- Zn3STe2 [I-4m2], (100) surface, 4.2 Å film: DFT-HSE06 calculated energy band gap 2.75 eV
- HfO2, film, in (001) orientation,, approximately 8 Å thick, with S on the outermost O sites: DFT-HSE06 calculated energy band gap 2.64 eV
- Na4SSe(101) slab [P4/mmm], 3.8 Å thick film: LAK calculated energy band gap 2.61 eV
- theta-Al2O3(100) slab, 11.5 Å thick film: rSCAN calculated energy band gap 5.14 eV; vs observed: bulk Al2O3 (θ, C2/m): band gap = 7.4 eV
- ScInAl2N4 [Pm]: HSEsol calculated energy band gap 3.21 eV
- Ga9InAl2N12 [P31m]: HSE06@PBE calculated energy band gap 3.29 eV
- rock-salt ZnO [Fm-3m]: DFT-HSE06 calculated energy band gap 2.67 eV; vs observed: ZnO (P63mc): band gap = 3.37 eV (powder, 10 K, photoluminescence)
- In2Sb2Se3Te3 [Cm]: HSE06@PBE calculated energy band gap 0.48 eV
- Zn2SSe(11-20) slab [P3m1], 7.8 Å thick film: PBE+D4 calculated energy band gap 2.48 eV
- GeSnO4 [C2]: HSE06@PBE calculated energy band gap 4.40 eV
- GaInTe2 [P63mc], 2D sheet, 2-layer: HSE06@PBE calculated energy band gap 1.42 eV
- SiO2(100) slab [I41/amd], 7.0 Å thick film: DFT-PBEsol calculated energy band gap 4.35 eV; vs observed: bulk SiO2 (phase not stated): band gap = 9.0 eV (300 K)
- BiSnSbTe4 [R3m]: HSEsol calculated energy band gap 0.45 eV
- WTa(010) slab [P2/m], 11.3 Å thick film: DFT-r2SCAN calculated energy band gap 0.00 eV
- Ge2SiH, 2D sheet, Br substitution at the outermost H sites: DFT-HSE06 calculated energy band gap 1.42 eV
- SnGe3 [Pmn21]: DFT-PBEsol calculated energy band gap 0.00 eV
- Sn2PbO3(010) slab [P21/m], 5.9 Å thick film: DFT-PBEsol calculated energy band gap 0.95 eV
- TiZrHfPb3O9 [P3m1]: DFT-HSE06 calculated energy band gap 4.08 eV
- Ni3Pt2 [C2/m]: DFT-PBEsol calculated energy band gap 0.00 eV
- zinc-blende CdS(110) slab, 6.3 Å thick film: PBE0@PBE calculated energy band gap 3.33 eV; vs observed: bulk CdS (zincblende, F-43m): band gap = 2.4 eV (300 K, direct)
- CdCl2 [R-3m], 2D sheet, 5-layer: HSE06@PBE calculated energy band gap 4.84 eV; vs observed: bulk CdCl2 (R-3m): band gap = 6.4 eV (single crystal, near-normal-incidence reflectance)
- W2Ta(001) slab [Fmmm], 20.2 Å thick film: DFT-PBE calculated energy band gap 0.00 eV
- Ga2In3P5(100) slab [I-4m2], 4.1 Å thick film: DFT-r2SCAN calculated energy band gap 1.66 eV
- trigonal Te [P3121]: DFT-HSE06 calculated energy band gap 0.60 eV; vs observed: band gap = 0.33 eV (hexagonal)
- vacancy-ordered double perovskite Cs2TeCl6 [Fm-3m], (111) surface, 12.1 Å film: PBEsol+D3 calculated energy band gap 2.71 eV; vs observed: bulk Cs2TeCl6 (Fm-3m): optical gap = 2.51 eV (powder, optical absorption edge)
- ZnSiN2 [P3m1]: DFT-PBE calculated energy band gap 0.61 eV
- SrGe2 [P-3m1]: revTPSS calculated energy band gap 0.00 eV
- LuYGe2O7 [C2]: HSE06@PBE calculated energy band gap 5.84 eV
- PbCdPt, film, in (110) orientation,, approximately 9 Å thick, with Li on the outermost Cd sites: revPBE calculated energy band gap 0.00 eV
- Bi2O2Te, (101) film, about 8 Å thick (on the ordered crystal's own axes), with La for the outermost Bi: r2SCAN+D3(BJ) calculated energy band gap 1.56 eV
- CdP2 [Pna21]: r2SCAN+D4 calculated energy band gap 1.64 eV; vs observed: CdP2 (phase not stated): band gap = 2.02 eV
- TiTaCN [R3m], (11-20) surface, 9.2 Å film: DFT-r2SCAN calculated energy band gap 0.00 eV